First-principles data

We ran GFN1-xTB (tight binding) on SnSi5C6 (Cm) (remark: without LO-TO splitting) and found that its top zone-centre optical mode is 849 cm⁻¹.
When a 2D sheet of SbVC2 (+2.4% biaxial strain in its plane) is calculated with PBE (remark: without LO-TO splitting), the top zone-centre optical mode is 704 cm⁻¹.
We ran MACE-MPA-0 (machine-learned potential) on AuInS2 (C2/m) (remark: without LO-TO splitting) and found that its top zone-centre optical mode is 227 cm⁻¹.
When InGaAs2 (P3m1, no. 156) is calculated with MACE-MPA-0+D3(BJ) (machine-learned potential) (remark: without LO-TO splitting), the top zone-centre optical mode is 247 cm⁻¹.
When HfZrTiN3 (I4mm) is calculated with SevenNet-l3i5 (machine-learned potential) (remark: without LO-TO splitting), the top zone-centre optical mode is 586 cm⁻¹.
When Li2MnO2 (P-3m1, no. 164) (+1.5% uniaxial strain along [0001]) is calculated with SevenNet-l3i5 (machine-learned potential) (remark: without LO-TO splitting), the top zone-centre optical mode is 542 cm⁻¹.
When InN (F-43m) (-1% uniaxial strain along [111]) is calculated with PBE (remark: without LO-TO splitting), the top zone-centre optical mode is 442 cm⁻¹. In experiments on InN (F-43m), the highest zone-centre phonon is 457 cm⁻¹ (film, Raman scattering).
We ran PET-MAD-S 1.6 (machine-learned potential) on Na2WS4 (Fd-3m, no. 227) (remark: without LO-TO splitting) and found that its top zone-centre optical mode is 476 cm⁻¹.
We ran MACE-MPA-0 (machine-learned potential) on Mn2Ni2N (Cmmm, no. 65) (remark: without LO-TO splitting) and found that its top zone-centre optical mode is 510 cm⁻¹.
We ran SevenNet-l3i5 (machine-learned potential) on Nb5C6 (P63/mcm, no. 193) (remark: without LO-TO splitting) and found that its top zone-centre optical mode is 725 cm⁻¹.
When ReO3-type tungstia is calculated with PET-MAD-S 1.6 (machine-learned potential) (remark: without LO-TO splitting), the top zone-centre optical mode is 553 cm⁻¹.
We ran PBE on HfPtSi (Pnma, no. 62) (remark: without LO-TO splitting) and found that its top zone-centre optical mode is 380 cm⁻¹.
When HfZr3Se8 (P-3m1, no. 164) is calculated with PBE+D3(BJ) (remark: without LO-TO splitting), the top zone-centre optical mode is 255 cm⁻¹.
When TiNbSi2 (Immm, no. 71) (-1.2% uniaxial strain along [010]) is calculated with PBEsol (remark: without LO-TO splitting), the top zone-centre optical mode is 387 cm⁻¹.
When GaNbC2 (P3m1, no. 156) is calculated with PET-OMAD-S (machine-learned potential) (remark: without LO-TO splitting), the top zone-centre optical mode is 754 cm⁻¹.
We ran PBE on MoRu2Al (Fm-3m, no. 225) (on the lattice of TaRu2Al) (remark: without LO-TO splitting) and found that its top zone-centre optical mode is 285 cm⁻¹.
When zinc-blende aluminium nitride is calculated with PBE+D3 (remark: without LO-TO splitting), the top zone-centre optical mode is 650 cm⁻¹. Measurements on AlN (F-43m) find a highest zone-centre phonon of 646 cm⁻¹ (film, infrared spectroscopic ellipsometry).
We ran PBE on bismuth oxyselenide (I4/mmm, no. 139) (at 3 GPa) (remark: without LO-TO splitting) and found that its top zone-centre optical mode is 435 cm⁻¹.
When SnSi3 (R3m, no. 160) (on the lattice of GeSi3) is calculated with GFN1-xTB (tight binding) (remark: without LO-TO splitting), the top zone-centre optical mode is 512 cm⁻¹.
When HfSnS2Se2 (P2/m, no. 10) (+3% biaxial strain in the (100) plane, other dimensions held) is calculated with PET-OMat-S+D3(BJ) (machine-learned potential) (remark: without LO-TO splitting), the top zone-centre optical mode is 285 cm⁻¹.
We ran PW91 on Pb3Se2Te (P-3m1, no. 164) (remark: without LO-TO splitting) and found that its top zone-centre optical mode is 138 cm⁻¹.
We ran PBE+D3(BJ) on ZrSSe (C2/m, no. 12) (+1.5% uniaxial strain along [010]) (remark: without LO-TO splitting) and found that its top zone-centre optical mode is 307 cm⁻¹.
We ran PBE on hexagonal close-packed elemental ruthenium (remark: without LO-TO splitting) and found that its top zone-centre optical mode is 252 cm⁻¹.
When germanium disulphide (Ibam, no. 72) is calculated with r2SCAN+D3(BJ) (remark: without LO-TO splitting), the top zone-centre optical mode is 457 cm⁻¹.
We ran PBEsol on TaCo2 (Fd-3m) (remark: without LO-TO splitting) and found that its top zone-centre optical mode is 375 cm⁻¹.
When wurtzite boron nitride (+2% biaxial strain in the (10-10) plane) is calculated with PBEsol (remark: without LO-TO splitting), the top zone-centre optical mode is 1092 cm⁻¹. In experiments on unstrained BN (hexagonal, AA' stacking, P63/mmc), the highest zone-centre phonon is 1366 cm⁻¹ (Raman spectroscopy).
When Al3SbAs2 (P3m1) is calculated with PBEsol (remark: without LO-TO splitting), the top zone-centre optical mode is 367 cm⁻¹.
We ran PBE on WC-type chromium monocarbide (P-6m2, no. 187) (remark: without LO-TO splitting) and found that its top zone-centre optical mode is 609 cm⁻¹.
When SrAl4 (I4/mmm, no. 139) (+1.6% biaxial strain in the (100) plane) is calculated with PET-MAD-S 1.6 (machine-learned potential) (remark: without LO-TO splitting), the top zone-centre optical mode is 339 cm⁻¹.
We ran PET-OMat-S+D3(BJ) (machine-learned potential) on 1T-hafnium(IV) sulfide (-1% uniaxial strain along [11-20]) (remark: without LO-TO splitting) and found that its top zone-centre optical mode is 340 cm⁻¹. Measurements on unstrained HfS2 (1T, P-3m1) find a highest zone-centre phonon of 340.2 cm⁻¹ (300 K, Raman scattering).
When GaAl2Sb3 (P3m1, no. 156) (+2.4% biaxial strain in the (10-10) plane, other dimensions held) is calculated with PET-OMAD-S+D3(BJ) (machine-learned potential) (remark: without LO-TO splitting), the top zone-centre optical mode is 315 cm⁻¹.
When titanium (P6/mmm, no. 191) (+1.6% biaxial strain in the (11-20) plane, other dimensions held) is calculated with EAM (force field) (remark: without LO-TO splitting), the top zone-centre optical mode is 285 cm⁻¹.